{"compound": "Hf₂NaN₃", "space_group": "Fddd", "method": "r2SCAN", "average volume per atom [Å3/atom]": 12.0}
{"compound": "Ga₄Rh₈Sc₃Li", "space_group": "Pm3̄m", "method": "r2SCAN", "average volume per atom [Å3/atom]": 14.3}
{"compound": "Mg₇PbAg₁₆Ge₈Se₃₂", "space_group": "P1", "method": "HSEsol", "average volume per atom [Å3/atom]": 25.4}
{"compound": "ZnP₂Cl", "space_group": "P2₁/c", "method": "r2SCAN", "average volume per atom [Å3/atom]": 22.0}
{"compound": "CsGeOF", "space_group": "Pna2₁", "method": "HSEsol", "average volume per atom [Å3/atom]": 24.9}
{"compound": "zinc oxide", "space_group": "Pmmn", "method": "r2SCAN", "average volume per atom [Å3/atom]": 11.1, "measured": "ZnO (P63mc): volume = 11.90 Å³/atom (298 K, diffraction)"}
{"compound": "V₂LuO₆", "space_group": "P1̄", "method": "HSE06", "average volume per atom [Å3/atom]": 11.7}
{"compound": "Na₂Si₉P₂", "space_group": "P4̄m2", "method": "r2SCAN+rVV10", "average volume per atom [Å3/atom]": 19.7}
{"compound": "WTi", "space_group": "Pm3̄m", "method": "r2SCAN", "average volume per atom [Å3/atom]": 15.8}
{"compound": "Au₂CdO₄", "space_group": "Fddd", "method": "r2SCAN", "average volume per atom [Å3/atom]": 15.3}
{"compound": "Co₂Hf", "space_group": "P6/mmm", "system": "spin-unpolarized", "method": "r2SCAN+rVV10", "average volume per atom [Å3/atom]": 13.9, "measured": "Co2Hf (Fd-3m): volume = 13.68 Å³/atom (diffraction)"}
{"compound": "Ti₃CsO₃", "space_group": "C2/m", "method": "r2SCAN", "average volume per atom [Å3/atom]": 24.4}
{"compound": "IrNi₄B₃", "space_group": "I4/mcm", "method": "r2SCAN", "average volume per atom [Å3/atom]": 9.1}
{"compound": "Li2ZnSnS4", "space_group": "I-4", "method": "r2SCAN+rVV10", "average volume per atom [Å3/atom]": 21.0}
{"compound": "SrB₅C₂N₂H₃", "space_group": "P1", "method": "HSE06", "average volume per atom [Å3/atom]": 9.4}
{"compound": "ThAs2", "space_group": "P21/m", "method": "r2SCAN", "average volume per atom [Å3/atom]": 24.5, "measured": "ThAs2 (P4/nmm): volume = 23.86 Å³/atom (diffraction)"}